We ran r²SCAN on MgSnN2 (space group R3m) (at 3 GPa) (remark: doubtful: the gap is so narrow that the bands may be crossed or inverted) and found that its calculated E_g (direct) is 0.130 eV. In the lab, MgSnN2 (alloy, Fm-3m) at ambient pressure shows a band gap of 2.3 eV.
We ran MACE-MPA-0 (machine-learned potential) on HfSiO4 (hafnium silicate) (space group #65) (P = 1.5 GPa) and found that its volume per atom is 10.1 Å^3/atom. Experiment gives HfSiO4 (I41/amd) at ambient pressure a volume of 10.73 Å³/atom (diffraction).
When TiTaAl6 (space group #65) is calculated with EAM (force field), the Voigt–Reuss–Hill shear modulus is 21.11 GPa, the Hill Young's modulus E_H is 59.00 GPa, the isotropic Poisson ratio (VRH) is 0.397, the speed of sound (longitudinal, polycrystalline) is 5.064 km/s, the polycrystalline transverse sound velocity is 2.090 km/s and the θ_D from the mean sound velocity is 275.0 K.
We ran rev-vdW-DF2 on CoAgO4 (space group #38) and found that its density of states within about 0.2 eV of the Fermi energy is 0.686 states/eV per atom.
When Li2TaNbO6 (space group #146) (P = 9 GPa) is calculated with PET-MAD-S 1.6 (machine-learned potential), the volume per atom is 10.2 Å^3/atom.
When titanium dioxide(B) (space group #12) (uniaxial strain ε = +2.4% along [010]) is calculated with PBE, the lattice parameter along the a axis is 12.18 Å, the unit-cell parameter b is 3.850 Å, the c-axis lattice parameter is 6.585 Å, the density is 3.590 g/cm^3, the average nearest-neighbor distance is 1.876 Å and the d_min(O–first shell) is 1.778 Å. In experiments on TiO2 (C2/m), a = 12.197, b = 3.754, c = 6.535 Å (on the paper's own axes). In experiments on unstrained TiO2 (TiO2(B), monoclinic, C2/m), the density is 3.73 g/cm³.
We ran MACE-MPA-0 (machine-learned potential) on CdHg2Te3 (space group #44) (-1.2% equibiaxial strain in (001)) and found that its volume per atom is 36.6 Å^3/atom.
When Ge15Si (space group #6) (uniaxial strain ε = -1.5% along [010]) is calculated with PBEsol, the volume per atom is 22.6 Å^3/atom.
When TiSn3S4Se4 (space group #8) (under uniaxial strain of +3% in the [100] direction, other dimensions fixed) is calculated with PBEsol, the calculated band gap E_g is 0.00 eV.
We ran PET-MAD-S 1.6 (machine-learned potential) on SnGe3 (space group #160) and found that its volume per atom is 26.1 Å^3/atom.
When CrNiSe2 (space group #164) is calculated with MACE-MPA-0 (machine-learned potential) (remark: without LO-TO splitting), the maximum zone-center phonon frequency (no LO-TO splitting) is 181 1/cm.
We ran PBE on CsCl-type CaHg (space group Pm-3m) and found that its calculated band gap E_g is 0.00 eV. Measurements on it find a band gap of 0 eV (B2 (CsCl type), a metal, no gap).
When delafossite InCuO2 (space group #166) (P = 1.5 GPa) is calculated with mBJ, the calculated band gap E_g is 0.69 eV.
We ran rVV10 on NbPt3S4Se4 (space group P2/m) and found that its lowest ω_opt(Γ) (< 0 if imaginary) is -117.7 1/cm.
We ran PBEsol on Ag3Cu2NiSn2 (space group #160) (P = 12 GPa) and found that its density of states within about 0.2 eV of the Fermi energy is 0.334 states/eV per atom.
We ran PBE on BaPbV2Se6 (space group #187) (P = 4 GPa) and found that its density of states within about 0.2 eV of the Fermi energy is 0.823 states/eV per atom, its spin polarisation near the Fermi level is 72.76 % and its maximum site-projected spin moment is 0.812 μB.
When InGaP2 (space group #156) (+1.5% shear, axes [11-20] and [1-100]) is calculated with HSE06@PBE, the calculated band gap E_g is 1.35 eV. In experiments on unstrained InGaP2 (phase not stated), the band gap is 1.8 eV.
We ran PBEsol on cubic sodium selenoantimonate (+1% equibiaxial strain in (001)) and found that its density is 4.091 g/cm^3, its average nearest-neighbor distance is 2.710 Å, its d_min(Sb–first shell) is 2.502 Å, its maximum distance from Sb to its first-shell neighbors is 2.502 Å and its (001) out-of-plane strain is -0.772 %.
When CdGaAlSe4 (space group #82) is calculated with PBEsol+D3, the calculated E_g (direct) is 1.795 eV.
When rhombohedral perovskite potassium niobate is calculated with SCAN, the average electron effective mass is 0.81 m_0.
We ran revPBE on a sheet of GeBi2Te4 (-1% uniaxial strain in its plane, at right angles to a shortest lattice vector) (remark: doubtful) and found that its CBM depth below vacuum is 4.20 eV.
We ran SevenNet-0 (machine-learned potential) on HfTiO4 (hafnium titanate) (space group #113) (+1.2% equibiaxial strain in (001)) and found that its E(ε) − E(0) is 3.190 meV/atom and its average in-plane stress (tensile positive) is 3.578 GPa.
We ran PBE on SnGe2Se3 (space group #12) (+2.25% equibiaxial strain in (010)) and found that its lattice parameter along the a axis is 21.76 Å, its unit-cell parameter b is 4.051 Å, its c-axis lattice parameter is 7.296 Å, its density is 5.483 g/cm^3, its average nearest-neighbor distance is 2.817 Å and its d_min(Sn–first shell) is 2.889 Å.
When Tm3Co2Al6 (space group #59) is calculated with PBE, the volume per atom is 18.1 Å^3/atom.
When CsCdClI2 (space group Pmmm) is calculated with HSE06@PBE, the calculated band gap E_g is 2.53 eV.
When Mo3Mn2NiB (space group #227) is calculated with PBE, the lattice parameter along the a axis is 11.16 Å.
We ran PBE on Ni2InSb (space group P21) and found that its lattice parameter along the a axis is 5.157 Å, its unit-cell parameter b is 5.069 Å, its c-axis lattice parameter is 5.304 Å, its density is 8.546 g/cm^3, its average nearest-neighbor distance is 2.600 Å and its conventional unit-cell parameter β is 97.13 degrees.
We ran r²SCAN+rVV10 on Ta4C3N (space group #42) and found that its electronic density of states at the Fermi level N(E_F) is 0.590 states/eV per atom.
We ran PBEsol on Sc3In2N5 (space group R-3m) (-3.6% uniaxial strain along [0001]) and found that its average electron effective mass is 0.64 m_0.
When delafossite ScCuO2 (space group R-3m) (at 4.5 GPa) is calculated with PBEsol, the average electron effective mass is 0.62 m_0.
When fluorite-type cobalt disilicide is calculated with PBEsol, the density of states within about 0.2 eV of the Fermi energy is 0.340 states/eV per atom and the Fermi velocity averaged over the Fermi surface is 7.579 10⁵ m/s.
When IrO2 (iridium oxide) (space group #136) (+1% equibiaxial strain in (110)) is calculated with SCAN, the density of states within about 0.2 eV of the Fermi energy is 0.499 states/eV per atom.